Calculated properties

formula & space group & case & experimental value & functional & theoretical smallest direct gap [eV] \\
\hline
Ga₃P₂As & No. 156 & (112̄0) surface plane, 7.8 Å thick & - & DFT-PBEsol & 1.470 \\
CaH₄CdO₄ & No. 10 & isolated sheet, 3-layer stack & - & DFT (LDA) & 2.645 \\
ZnCl₂ & No. 122 & (110) surface plane, 9.7 Å thick & - & HSE06@PBE & 5.286 \\
CaPbB₄C₄ & No. 97 & (100) surface plane, 5.4 Å thick & - & HSE06@PBE & 1.231 \\
InTe & P63/mmc & sheet, 2 layers & InTe (P63/mmc): band gap = 2.1 eV (film, 1 layer, scanning tunnelling spectroscopy) & HSE06@PBE & 1.600 \\
Ba2ZnMoO6 & Fm-3m & (110) surface, 8.7 Å film & - & DFT-PBE & 1.627 \\
Zn₃STe₂ & No. 119 & (100) surface plane, 4.2 Å thick & - & DFT-HSE06 & 2.752 \\
Ga₄AlAs₅ & No. 82 & (100) surface plane, 18.2 Å thick & Al0.2Ga0.8As (alloy, F-43m): band gap = 1.7 eV (film, host layers of quantum well solar cell) & PBE0@PBE & 2.086 \\
rocksalt AlN & - & - & AlN (F-43m): smallest direct gap = 5.93 eV (film, spectroscopic ellipsometry) & DFT-r2SCAN & 6.453 \\
Ga₂AlPAs₂ & No. 44 & (010) surface plane, 6.0 Å thick & - & DFT-PBEsol & 0.730 \\
beta-Sn₃N₄ & No. 176 & (0001) surface plane, 3.4 Å thick & bulk Sn3N4 (γ, spinel, Fd-3m): band gap = 1.55 eV & HSE06@PBE & 2.420 \\
SrCa₂F₆ & No. 71 & (110) surface plane, 6.5 Å thick & - & PBE+D3(BJ) & 6.471 \\
Si₂C₃ & No. 12 & - & - & DFT-PBEsol & 1.286 \\
baddeleyite-type TiO₂ & No. 14 & (100) surface plane, 9.4 Å thick & bulk TiO2 (anatase, I41/amd): smallest direct gap = 3.5 eV & HSEsol & 3.784 \\
InGa₃AsPSb₂ & No. 8 & (010) surface plane, 10.5 Å thick & - & DFT-HSE06 & 1.437 \\
α-GeSe & No. 62 & isolated sheet, 2-layer stack & GeSe (Pnma): smallest direct gap = 1.52 eV (nanostructure, 4 layers, diffuse reflectance) & HSE06@PBE & 1.487 \\
Ge2SiC & P3m1 & (11-20) surface, 8.7 Å film & - & DFT-r2SCAN & 0.235 \\
CaGaN & No. 129 & (100) surface plane, 3.5 Å thick & - & DFT-PBEsol & 0.709 \\
SiCO4 & C2221 & (110) surface, 4.4 Å film & - & DFT-PBEsol & 6.430 \\
NbOBrI & No. 5 & isolated sheet, layer count 1 & - & DFT-PBE & 0.964 \\
Hf₃ZrS₈ & No. 12 & isolated sheet, layer count 1 & - & vdW-DF-cx & 1.085 \\
YGaO₃ & No. 12 & (001) surface plane, 18.1 Å thick & - & DFT-PBE & 1.731 \\
CuInSeS & No. 9 & (010) surface plane, 11.9 Å thick & bulk CuInSeS (alloy, I-42d): band gap = 1.2 eV & DFT-PBEsol & 0.545 \\
Mg₂CdO₃ & No. 71 & - & - & DFT-PBEsol & 2.231 \\
Ge₇Si & No. 12 & - & - & HSE06@PBE & 0.783 \\
hexagonal diamond Si & No. 194 & (0001) surface plane, 9.5 Å thick hydrogen-passivated film & bulk Si (phase not stated): smallest direct gap = 3.4 eV (4 K) & HSE06@PBE & 2.078 \\
matlockite-type PbFBr & - & isolated sheet, 2-layer stack & - & HSE06@PBE & 3.704 \\
Cd₃S₂Se & No. 156 & (112̄0) surface plane, 6.4 Å thick & - & DFT-HSE06 & 2.592 \\
CaBaS₂ & No. 166 & (112̄0) surface plane, 4.2 Å thick & - & DFT-PBEsol & 2.780 \\
ScGaAlN₃ & No. 44 & (010) surface plane, 4.4 Å thick & - & optB88-vdW & 2.021 \\
InAlP₂ & No. 26 & (010) surface plane, 13.8 Å thick & Al0.5In0.5P (alloy, F-43m): smallest direct gap = 2.69 eV (film, 5 K) & HSE03 & 2.319 \\
PbAs₂O₆ & No. 162 & (112̄0) surface plane, 10.0 Å thick & - & DFT-HSE06 & 4.228 \\